| Formula | Space group | Case | measured | Theory | Remark | Result |
|---|---|---|---|---|---|---|
| antifluorite dimagnesium silicide | - | - | highest zone-centre phonon 266.9 cm⁻¹ (300 K, infrared-active TO mode) | LDA | without LO-TO splitting | top optical phonon 293 cm-1 |
| Sc2SiGe | Amm2 | +1.12% shear strain between [010] and [001] | - | r2SCAN | - | lowest optical phonon at the zone centre (negative if imaginary) 152.9 cm⁻¹ |
| Ba3GeS4O | R3m | - | - | mBEEF | - | energy of mixing from Ba3GeO5 and Ba3GeS5 in the P-43m structure -4.631 meV/atom |
| NiSnF6 | R-3 | -1% uniaxial strain along [0001] | - | HSE06 | without LO-TO splitting | top optical phonon 637 cm-1 |
| NiMgO2 | P4/mmm | - | - | PBEsol | doubtful | energy of formation -1.67 eV/atom |
| Sn3PtLa2 | Imm2 | - | - | LDA | doubtful: it includes the strain energy of another functional's geometry | energy of formation -0.77 eV/atom |
| SnGaZr4C2 | P-6m2 | - | - | AM05 | - | volume 17.1 Å³/atom |
| ordered AlAs0.5Sb0.5 | Pmm2 | - | - | PBEsol | doubtful | mean electronic relative permittivity 11.03; mean lattice thermal conductivity at 300 K 23.48 W/(m K); mean lattice thermal conductivity at 300 K with a single isotope of each element 23.73 W/(m K); long-wavelength refractive index (mean over directions) 3.321 |
| ZnAu2SiTe4 | I-42m | - | - | PET-OMAD-S (machine-learned potential) | - | energy of formation -0.04 eV/atom |
| MoKCs2Br4F2 | I4/mmm | - | - | PBEsol | doubtful: the cell and its end members may not have kept one structure | energy of mixing from Cs2KMoBr6 and Cs2KMoF6 in the Fm-3m structure 17.70 meV/atom |
| SnSi5 | I-4m2 | - | - | PET-OMAD-S (machine-learned potential) | - | energy of formation 0.08 eV/atom |
| silicon ditelluride (SiTe2) | I-42d | - | - | PBEsol | without LO-TO splitting | top optical phonon 375 cm-1 |
| Y2SbSe | C2/m | - | - | HSE06 | - | calculated band gap 0.00 eV |
| Mg4Sc4ZnAg | Cmmm | - | - | PBEsol | doubtful: it relaxed to a cell whose proportions differ from the given one's by over 8% | elastic Debye temperature 299.0 K |
| Ga4In2P3Sb3 | P3m1 | - | - | r2SCAN | - | lowest optical phonon at the zone centre (negative if imaginary) 29.27 cm⁻¹; mean lattice thermal conductivity at 300 K 9.884 W/(m K); lattice thermal conductivity across the c axis at 300 K 11.77 W/(m K); mean lattice thermal conductivity at 300 K with a single isotope of each element 10.01 W/(m K) |
| PdLaSb | F-43m | - | - | AM05 | - | calculated band gap 0.40 eV |